First-principles data

VN (P63mc), on the lattice of AlN
functional: r2SCAN
DOS within ~0.2 eV of E_F: 0.790 states/eV per atom
Fermi-surface average of v_F: 3.271 10⁵ m/s
elastic tensor component C11: 287.8 GPa
elastic tensor component C12: 218.2 GPa
elastic tensor component C13: 339.3 GPa
elastic tensor component C33: 212.4 GPa

cubic Mn (#225), at 8 GPa
functional: PBE
remark: doubtful
DOS within ~0.2 eV of E_F: 1.435 states/eV per atom
Fermi-surface average of v_F: 4.103 10⁵ m/s

orthorhombic Ti4CN3 (#65), +1.2% uniaxial strain along [001]
functional: PBE
DOS within ~0.2 eV of E_F: 0.383 states/eV per atom
E(ε) − E(0): 1.901 meV atom⁻¹
tension-positive uniaxial stress: 5.338 GPa

rhombohedral TiBi2AlO6 (#146), +0.75% shear strain between [11-20] and [0001]
functional: PBEsol
DOS within ~0.2 eV of E_F: 0.332 states/eV per atom
E(ε) − E(0): 0.144 meV atom⁻¹
shear stress τ: 0.532 GPa

hexagonal FeSe (#194)
functional: rev-vdW-DF2
DOS within ~0.2 eV of E_F: 1.106 states/eV per atom
Fermi-surface average of v_F: 2.608 10⁵ m/s
spin polarization near the Fermi level: -38.79 %
maximum spin magnetic moment on a single atom: 1.880 μ_B
intraband plasma frequency ω_p (isotropic average): 4.728 eV
basal-plane Drude plasma energy ħω_p: 4.256 eV
observed: FeSe (P4/nmm): plasma energy 1.36 eV (roughly, in the basal plane, from two Drude terms together, at 8 and 300 K, by infrared and optical reflectance, on a film), plasma energy 1.36 eV (film, in the basal plane, 300 K, infrared conductivity)

tetragonal Mn2IrPd (#123), on the lattice of Mn2CoPd
functional: revPBE
DOS within ~0.2 eV of E_F: 0.887 states/eV per atom
Fermi-surface average of v_F: 3.030 10⁵ m/s
spin polarization near the Fermi level: 28.06 %
maximum spin magnetic moment on a single atom: 3.582 μ_B

tetragonal Hf5C2N3 (#139), +1.2% uniaxial strain along [001]
functional: LDA
DOS within ~0.2 eV of E_F: 0.235 states/eV per atom

tetragonal ordered CoSi0.5Ge0.5 (#123), -2% uniaxial strain along [110]
functional: LDA
DOS within ~0.2 eV of E_F: 0.841 states/eV per atom
Fermi-surface average of v_F: 3.097 10⁵ m/s
spin polarization near the Fermi level: -30.34 %
maximum spin magnetic moment on a single atom: 0.398 μ_B
E(ε) − E(0): -1.702 meV atom⁻¹
tension-positive uniaxial stress: 1.339 GPa

CoCuPt (P63/mmc)
functional: PW91
DOS within ~0.2 eV of E_F: 1.238 states/eV per atom
spin polarization near the Fermi level: -74.28 %
maximum spin magnetic moment on a single atom: 1.888 μ_B

TiTe2, sheet, +3.6% biaxial strain in its plane
functional: PBEsol
DOS within ~0.2 eV of E_F: 0.421 states/eV per atom

trigonal RuNi3Si2 (#164)
functional: r2SCAN+rVV10
remark: doubtful: the average over energy may be far from the value at the Fermi level itself, and can even change the other way
DOS within ~0.2 eV of E_F: 0.573 states/eV per atom

tetragonal ordered Mg0.5Zn0.5Ag3 (#123)
functional: LDA
DOS within ~0.2 eV of E_F: 0.273 states/eV per atom

rhombohedral AuAgIn (#160)
functional: LDA (VWN)
DOS within ~0.2 eV of E_F: 0.349 states/eV per atom

rhombohedral ReMnPt4Ga2 (#166), at 1.5 GPa
functional: PBE
DOS within ~0.2 eV of E_F: 0.672 states/eV per atom
spin polarization near the Fermi level: -3.64 %

rhombohedral HfTa2Nb2Si5 (#160)
functional: PBE
DOS within ~0.2 eV of E_F: 0.550 states/eV per atom

tetragonal W2N (#136)
functional: r2SCAN
DOS within ~0.2 eV of E_F: 0.561 states/eV per atom

FePdSi4 (R-3m)
functional: PBEsol
DOS within ~0.2 eV of E_F: 0.397 states/eV per atom

CdSnAs2 (P3m1), at 2 GPa
functional: r2SCAN
DOS within ~0.2 eV of E_F: 0.138 states/eV per atom

Ag (R-3m), at 4 GPa
functional: WC
DOS within ~0.2 eV of E_F: 0.277 states/eV per atom
Fermi-surface average of v_F: 12.96 10⁵ m/s

orthorhombic Sr3Fe2O5 (#71), +0.5% biaxial strain in the (001) plane
functional: LDA
DOS within ~0.2 eV of E_F: 0.495 states/eV per atom
spin polarization near the Fermi level: -70.24 %
maximum spin magnetic moment on a single atom: 2.308 μ_B
observed: Sr3Fe2O5 (Immm): ordered moment 2.76 μB (for Fe, at 1.4 K, by neutron diffraction, on a powder)

tetragonal Ti2NiSi (#119)
functional: PBE
DOS within ~0.2 eV of E_F: 0.955 states/eV per atom
Fermi-surface average of v_F: 2.138 10⁵ m/s

orthorhombic HfTaTi2Si4 (#25)
functional: TPSS
DOS within ~0.2 eV of E_F: 0.532 states/eV per atom

Nb2WCrN4 (Amm2), -2% biaxial strain in the (001) plane
functional: PBEsol
DOS within ~0.2 eV of E_F: 0.381 states/eV per atom
spin polarization near the Fermi level: 36.97 %
maximum spin magnetic moment on a single atom: 1.178 μ_B
E(ε) − E(0): 19.79 meV atom⁻¹
average in-plane normal stress (+ tensile, − compressive): -16.11 GPa

SrZn2Ge2 (I4/mmm), at 1.5 GPa
functional: PBEsol
DOS within ~0.2 eV of E_F: 0.232 states/eV per atom